## Fe3O4 (Pmma)
r2SCAN+U results
formation energy per atom: -1.61 eV/atom
experiment: Fe3O4 (Fd-3m): formation enthalpy = -1118.4 kJ/mol

## Ra2MnReO6 (Fm-3m)
DFT (r2SCAN) results
net spin moment: 0.40 μB per atom

## orthorhombic K2Cu(CO3)2 (#43)
DFT (r2SCAN) results
V/N: 14.0 Å^3/atom
experiment: volume = 14.11 Å³/atom (diffraction)

## rhombohedral thallium barium telluride Tl2BaTe2 (#166)
r2SCAN+rVV10 results
bulk modulus B: 25 GPa